| Compound | Symmetry | System | Method | Mean atomic volume [Å³ per atom] | experimental value |
|---|---|---|---|---|---|
| In2GaSbAs2 | Imm2, #44 | - | DFT (LDA) | 27.8 | - |
| AuFeV2O7 | C2, #5 | - | PET-OMat-S (machine-learned potential) | 13.6 | - |
| Sn2GeSiO8 | Cmmm, #65 | under uniaxial strain of +2.4% in the [001] direction | rigid-ion Morse (force field) | 10.5 | - |
| PdPt5GeSi5 | Pmm2, #25 | - | MACE-MPA-0 (machine-learned potential) | 14.7 | - |
| rock salt VC | Fm-3m, #225 | - | MACE-MPA-0 (machine-learned potential) | 9.0 | volume 9.14 Å³/atom (diffraction) |
| GeSi3C4 | P3m1, #156 | (0001)-plane biaxial strain: +1.5% | GFN1-xTB (tight binding) | 11.8 | - |
| Zr3CN2 | C2/m, #12 | C2/m chemical order, 50% hetero-pairs | PET-OMat-S (machine-learned potential) | 12.5 | - |
| diamond cubic Si | Fd-3m | - | CHGNet 0.3.0 (machine-learned potential) | 20.4 | volume 20.02 Å³/atom (diffraction) |
| Mg4GeSiO8 | P3m1 | -1.5% biaxial strain in the (0001) plane | MACE-MPA-0 (machine-learned potential) | 10.8 | - |
| SnGeSe2 | R-3m, #166 | (11-20)-plane biaxial strain: -3% | DFT (PBE) | 24.1 | - |
| 4H-ZnS | - | initially P63mc | MACE-MPA-0 (machine-learned potential) | 20.2 | volume 19.81 Å³/atom (4-layer polytype, diffraction) |
| La4S5O | Cm, #8 | - | DFT (PBE) | 25.8 | - |
| Cs2SnAs2 | Ibam | - | DFT (r2SCAN) | 40.6 | volume 39.40 Å³/atom (diffraction) |
| MgZnO2 | P3m1, #156 | under 10 GPa | PET-OMat-S (machine-learned potential) | 11.5 | - |
| InBP2 | R3m, #160 | - | DFT (PBE) | 18.5 | - |
| half-Heusler LiZnP | - | (001)-plane biaxial strain: -1% | PET-OMAD-S (machine-learned potential) | 15.0 | unstrained LiZnP (F-43m): volume 16.08 Å³/atom (diffraction) |